At the DFT-PBEsol level, FeIr2Ga3 (P4/mmm) shows a bulk modulus of 232 GPa.
At the SevenNet-l3i5 (machine-learned potential) level, BaBiF6 (R-3m) shows a cell volume per atom of 16.9 Å³ per atom.
At the DFT-PBEsol level, hexagonal YPd2Zn (P6_3/mmc) shows an E_f of -0.78 eV atom⁻¹.
According to DFT-r2SCAN, tetragonal Hg2Cd5S7 (I-4m2) has a mh* (harmonic average over directions) of 0.349 m_0, a Hill-averaged shear modulus GH of 16.32 GPa, an aggregate Young's modulus Y (VRH) of 44.90 GPa, a c11 of 87.99 GPa and a c12 of 38.11 GPa.
According to HSE06+D3, orthorhombic GaSCl (Amm2) has a calculated direct band gap of 4.287 eV.
According to DFT-r2SCAN, monoclinic Ca3Zn2CdS3Se3 (Cm) has a calculated direct band gap of 2.036 eV.
At the DFT-PBEsol level, trigonal Sc3As2Se (P-3m1) (uniaxial [11-20] strain of +1.5%, laterally clamped) shows a DOS near EF (about ±0.2 eV) of 0.288 states/eV per atom, a strain energy per atom of 2.082 meV atom⁻¹ and a σ (uniaxial, tension positive) of 2.402 GPa.
According to PET-OMAD-S (machine-learned potential), Ti5Te4 (I4/m) (at 1 GPa) has a cell volume per atom of 20.5 Å³ per atom. As measured, Ti5Te4 (I4/m) at ambient pressure has a volume of 21.65 Å³/atom (diffraction).
According to PET-OMat-S (machine-learned potential), tetragonal AuAl3In2Se8 (P-4) has a cell volume per atom of 27.2 Å³ per atom.
At the HSE06+D3 level, C6Cl4O2 (P21/c) (-0.75% biaxial strain in the (001) plane) (remark: doubtful) shows a mh* (harmonic average over directions) of 2.868 m_0.
According to DFT-PBEsol, monoclinic Ca2ZrBiO6 (P2_1/c) (constrained to the Sr2ZrBiO6 lattice) has a mean distance to the closest neighbouring atom of 2.193 Å and a mean bond length between the Ca site and its 8 nearest neighbours of 2.655 Å.
At the DFT-PBEsol level, tetragonal LaMnSiN (P4/nmm) (uniaxial [001] strain of -3.6%, laterally clamped) shows a net magnetic moment μ of 0.29 μ_B/atom.